Computed values

[DFT-HSE06] Sn2Pd2Y(100) (P4/nmm), 6.6 Å film: calculated E_gap = 0.00 eV
[MS-B86bl] SnAuMg2(110) (P4/mmm), 11.5 Å film: calculated E_gap = 0.00 eV
[DFT-HSE06] CuAuF6 (P21/c): calculated E_gap = 0.34 eV
[DFT-HSE06] AuCuZn2 (Pmmn), (100) surface, 4.4 Å film: calculated E_gap = 0.00 eV
[HISS+SOC] CuSrP(11-20) (P-6m2), 6.1 Å film: calculated E_gap = 1.07 eV
[r2SCAN+SOC] Ta2SnSe4 (Imm2), (100) surface, 8.5 Å film: calculated E_gap = 0.00 eV
[DFT-HSE06] HfTaNb (I4mm), (100) surface, 5.0 Å film: calculated E_gap = 0.00 eV
[HSEsol] PtSnVSe6 (Cm), nanosheet, 1 layer: calculated E_gap = 0.87 eV
[DFT-HSE06] BaSr2CaSb2O (I4mm), (100) surface, 4.9 Å film: calculated E_gap = 1.21 eV
[mBEEF] MgB2C2 (Pnnm), (001) surface, 6.9 Å film: calculated E_gap = 1.61 eV
[DFT-HSE06] Al2CoMn2B2(100) (Cmmm), 4.3 Å film: calculated E_gap = 0.00 eV
[DFT-HSE06] ordered Mg0.2Cd0.8S(100) (I-4m2), 4.1 Å film: calculated E_gap = 3.21 eV
[HISS] Sn2HfSc3C2(11-20) (P3m1), 8.3 Å film: calculated E_gap = 0.00 eV
[DFT-HSE06] Mo2Ru3Ni (P3m1), (11-20) surface, 6.8 Å film: calculated E_gap = 0.00 eV
[DFT-HSE06] InGeI3(110) (Cmcm), 8.3 Å film: calculated E_gap = 2.67 eV
[HSE12] Nb6Mo5Rh (Immm): calculated E_gap = 0.00 eV
[MS-PBEl] Au3V(0001) (P63/mmc), 9.2 Å film (remark: not the ground state): calculated E_gap = 0.00 eV
[DFT-r2SCAN] wurtzite CdTe (P63mc), (10-10) surface, 15.8 Å film: calculated E_gap = 1.55 eV [lab value: CdTe (P63mc): band gap 1.47 eV (film, UV-Vis absorption)]
[DFT-PBEsol] Sr3As2(0001) (P-3m1), 20.2 Å film: calculated E_gap = 0.97 eV
[DFT-PBEsol] CdZnS2 (Cm), (010) surface, 7.9 Å film: calculated E_gap = 1.97 eV
[DFT-HSE06] PdPtTe2Se2(010) (Pc), 13.0 Å film: calculated E_gap = 0.00 eV
[DFT-HSE06] YTe2(100) (P4/nmm), 19.7 Å film: calculated E_gap = 0.00 eV
[PBEsol+D3(BJ)] imiterite (HgAg2S2) (P21/c), (010) slab, 7.9 Å film: calculated E_gap = 0.86 eV
[DFT-PBEsol] Mn4GeS8 (F-43m), (001) surface, 4.6 Å film: calculated E_gap = 0.00 eV
[DFT-r2SCAN] Zn2ZrY(110) (P4/mmm), 9.6 Å film: calculated E_gap = 0.00 eV
[DFT-HSE06] ordered In0.8Ga0.2P0.8As0.2 (Imm2): calculated E_gap = 1.32 eV
[DFT-PBEsol] ordered Ga0.7Al0.3(110) (C2/m), 11.5 Å film: calculated E_gap = 0.00 eV
[r2SCAN+rVV10] Mn4NbP2 (P42/mnm): calculated E_gap = 0.00 eV
[DFT-HSE06] Ir4Ru(10-11) (R-3m), 9.3 Å film: calculated E_gap = 0.00 eV
[DFT-HSE06] In3ZnEu2 (Cm): calculated E_gap = 0.00 eV
[DFT-HSE06] Al2AgZr2(100) (P4/mbm), 16.6 Å film: calculated E_gap = 0.00 eV
[AM05] orthorhombic inverse perovskite Sr3SiO: calculated E_gap = 0.30 eV [lab value: band gap 0.84 eV (powder, diffuse reflectance)]